Heusler Rh2MnSn in Fm-3m by r²SCAN → net magnetization 0.96 T, spin polarization ratio at the Fermi energy (absolute value) 64 %, E(lowest non-FM order) − E(FM) 60 meV per magnetic atom [observed: saturation moment per atom = 0.775 μB (L21, spontaneous magnetisation at 4.2 or 5 K)]
La2N2S in C2/c, #15 by r²SCAN → lattice thermal conductivity along the a axis at 300 K from the Boltzmann transport equation with r2SCAN 3.14 W/(m·K), κ_lat,b (300 K, BTE, r2SCAN) 3.42 W/(m·K), lattice thermal conductivity κ_L in the c direction at 300 K from the phonon BTE with the r2SCAN functional 3.54 W/(m·K), κ-weighted median phonon MFP (r2SCAN, BTE, 300 K) 29.9 nm, average LTC at 300 K excluding isotope scattering, from r2SCAN Boltzmann transport calculations 3.42 W/(m·K), 4ph scattering rate Γ_4ph normalised by the total rate for heat-carrying modes at 300 K (BTE with r2SCAN force constants) 5.9 %
(100)-oriented β-NaFeO2-type GaLiS2 surface by r²SCAN → surface formation energy 0.6 J m⁻²
Au3PbO6 in C2/m, #12 by r²SCAN (remark: the magnetic order is undecided) → magnetic moment per atom 0.1 Bohr magnetons per atom
orthorhombic Ca2Si in Pnma, #62 by Boltzmann equation in r2SCAN → r2SCAN BTE coherent share of κ_lat at 300 K 11.76 %, r2SCAN Boltzmann-transport lattice thermal conductivity anisotropy (highest/lowest direction) at 300 K 1.14, minimum principal component of κ_ph(300 K) from the BTE at the r²SCAN level 2.22 W/(m·K), mean phonon Γ/ω at 300 K (r2SCAN BTE) 2.15 %, avg. lattice thermal conductivity (LTC) at 300 K with the r2SCAN meta-GGA 2.42 W/(m·K)
β-WSi2 by GGA-PBEsol → theoretical density 9.99 g/cm^3, density of states at the Fermi level 0.02 per eV per atom [observed: density = 10.12 g/cm³ (CrSi2 type (C40), X-ray density)]
orthorhombic InGdO3 by HSE06, on the structure from r2SCAN → high-frequency dielectric constant 4.15
DySb3S6 in P2_1/m, #11 by r2SCAN+rVV10 with independent particles and HSE06's gap, at long wavelengths → long-wavelength birefringence in the independent-particle approximation 0.265, long-wavelength refractive index (IPA) 3.02
NaCe4S5 in I4/m, temperature: 300 by Boltzmann equation in PBEsol (remark: without scattering by electrons or spins; metallic, and in good metals electrons carry most of the heat; the lattice part leaves out scattering by electrons, so may be too high) → mean κ_L at 300 K (BTE, PBEsol) 36.27 W/(m·K), lowest directional κ_L at 300 K from the PBEsol phonon Boltzmann transport equation 29.60 W/(m·K), max/min anisotropy ratio of κ_lat at 300 K from Boltzmann transport calculations using the PBEsol functional 1.68
(110)-oriented Mg3Te2Se surface in Cmc2_1, #36 by r2SCAN+rVV10 → surface formation energy 0.5 J m⁻²
CdK2GeS4 in I-42m, #121 by r²SCAN → magnetic moment per atom 0.0 Bohr magnetons per atom
ZnMg2As2 in P3m1, #156, temperature: 900, bands: hse06, carriers: holes, doping: 19 by strained cells' levels (r2SCAN, without spin-orbit coupling) → DP constant for holes 3.2 eV
WNa6P4 in P6_3mc, #186 by AMSET without the carriers' screening of phonons (r2SCAN's bands fitted to HSE06's, with spin-orbit coupling) → hole mobility at 600 K (AMSET) 1 cm² V⁻¹ s⁻¹, p-type PF_max (AMSET, 600 K) 4.8 μW/(cm K²), AMSET-predicted Seebeck coefficient α at n_h = 10¹⁹ cm⁻³ and T = 600 K 568 μV K⁻¹, maximum p-type thermoelectric figure of merit at 600 K (assumed κ_L) 0.25, second-best-axis μ_p at 600 K computed with AMSET 1 cm² V⁻¹ s⁻¹, 1/τ_POP (holes, pure crystal, 600 K) 356.8 per ps
Ca3Ge2As4 in P2_1/c, #14 by r2SCAN+rVV10 → volume per atom 24 Å3/atom [observed: volume = 24.41 Å³/atom (diffraction)]
Pd3Ru3Ta2 in Pmmm, #47 by r²SCAN → formation energy -0.3 eV per atom
TaCu3TeSe2S in Cm, #8 by HSE → theoretical band gap 2.3 eV
ReCaN3 in C2/c, #15 by r²SCAN → volume per atom 15 Å3/atom
Cr2TiTe4 in C2/m by r2SCAN, with independent particles → film k at 365 nm 1.79, film refractive index at 365 nm 2.81
ZnCu2GeSe2S2 in C2, #5 by r²SCAN → theoretical density 5.04 g/cm^3, energy above the convex hull of competing phases 12 meV atom⁻¹, E_coh 3.51 eV per atom
(111)-oriented Be2C surface in Fm-3m, #225 by r²SCAN → surface formation energy 1.5 J m⁻²
Cr2Ca3O7 in Cmc2_1, #36 by r2SCAN+U → volume per atom 11 Å3/atom
RuCa2Ge2 in C2/m, #12 by r²SCAN → magnetic moment per atom 0.0 Bohr magnetons per atom
ordered MgTe0.75Se0.25 in Pmm2, #25 by DD-r2SCANH with spin-orbit coupling → bandgap difference (lowest direct − fundamental, DD-r2SCANH) 0.00 eV
Ba2SeO5 in I4mm, #107 by HSE06+D3 → volume per atom 16 Å3/atom
AgCu2SbS4 in I-42m, (102) surface by r²SCAN → surface formation energy 0.3 J m⁻²
Zn2GeSiN4 in Pmn2_1, #31 by HSE → highest principal lattice thermal conductivity at 300 K from the Peierls–Boltzmann equation with the HSE06 hybrid functional 63.60 W/(m·K)
ordered AgTe0.5S1.5 in Cc, #9 by r²SCAN → volume per atom 24 Å3/atom [observed: volume = 22.90 Å³/atom (diffraction)]
NiCoSi in Pnma, #62 by r²SCAN → theoretical density 7.59 g/cm^3, energy above the convex hull of competing phases 6 meV atom⁻¹, E_coh 5.08 eV per atom, density of states at the Fermi level 0.34 per eV per atom
ordered V5Ge1.5Si1.5 in Fmm2, #42 by GGA-PBEsol → formation energy -0.5 eV per atom
Mo5Cu4O17 in P-1, #2 by HSE → theoretical band gap 2.0 eV
AlGeSe3 in P-31m by r2SCAN+D4 → bulk modulus 34 GPa
Bi2OSe2 in C2/m, #12 by r2SCAN+rVV10 → theoretical density 7.78 g/cm^3, energy above the convex hull of competing phases 56 meV atom⁻¹, E_coh 3.39 eV per atom